Crystal  Space group  System  lab value  Theory  Volume [Å³/atom]
cubic perovskite KNiF₃  -  -  -  PBE+U  13.3
Al2NAs  P3m1  -  -  vdW-DF  17.1
Ge2Sb2Te5  Cm  +2% biaxial strain in the (001) plane  -  SevenNet-l3i5 (machine-learned potential)  33.1
Hf3BC2  I4/mmm  -  -  PET-OMAD-S (machine-learned potential)  12.7
hexagonal HfTaN₂  P6̄m2  under 8 GPa  -  DFT-LDA  10.4
Sr2FeCuO6  Fm-3m  -1.2% uniaxial strain along [111]  -  GGA-PBEsol  11.0
GaAl3N4  Cm  +1.2% biaxial strain in the (001) plane  -  PET-OMat-S+D3(BJ) (machine-learned potential)  10.8
cubic Mg₃ZnO₄  Pm3̄m  -  -  PBE+D3(BJ)  9.6
rhombohedral In₂SeS  R3m  -  -  PBE+D3(BJ)  27.8
orthorhombic Pt₃Ni₂Ge₂Si₃  Cmmm  under 8 GPa  -  PBE+D3(BJ)  13.8
rhombohedral Zn₂HfSnO₆  R3  under biaxial strain of -0.8% in the (112̄0) plane  -  GGA-PBEsol  11.3
orthorhombic tridymite (SiO₂)  C222₁  under biaxial strain of +1.5% in the (001) plane  unstrained SiO2 (C2221): volume = 15.08 Å³/atom (diffraction)  MACE-MPA-0 (machine-learned potential)  16.3
sillimanite (Al₂SiO₅)  -  under biaxial strain of -0.8% in the (100) plane  unstrained Al2SiO5 (Pnma): volume = 10.37 Å³/atom (diffraction)  MACE-MPA-0 (machine-learned potential)  10.7
skutterudite LaOs₄Sb₁₂  -  under 6 GPa  -  GGA-PBE  23.4
rhombohedral MgZnO₂  R3̄m  R3̄m ordering, 38% unlike pairs  -  MACE-MPA-0+D3(BJ) (machine-learned potential)  9.6
Ba3SrTa2O9  P-3m1  -4.5% biaxial strain in the (0001) plane  unstrained Ba3SrTa2O9 (P63/mmc): volume = 16.34 Å³/atom (diffraction)  MACE-MPA-0 (machine-learned potential)  15.4
hexagonal HgZnS₂  P6₃mc  uniaxially strained by +1.6% along [112̄0]  -  MACE-MPA-0+D3(BJ) (machine-learned potential)  22.7
hexagonal YZn₂  P6₃/mmc  -  -  r²SCAN  18.8
RhPt  R-3m  -3% biaxial strain in the (10-10) plane  -  SevenNet-l3i5 (machine-learned potential)  14.6
hexagonal SrScCu₁₀  P6/mmm  uniaxially strained by +3% along [0001]  -  RPBE  16.0
L12 Ni3Pt  Pm-3m  -  -  TPSS  11.9
InGaPAs  Cm  -  -  DFT-LDA  23.5
tetragonal Ga₃P₂As  P4̄m2  uniaxially strained by +0.75% along [100]  -  GGA-PBEsol  21.0
B20 FeSi  -  under biaxial strain of +1% in the (111) plane  -  GGA-PBE  11.2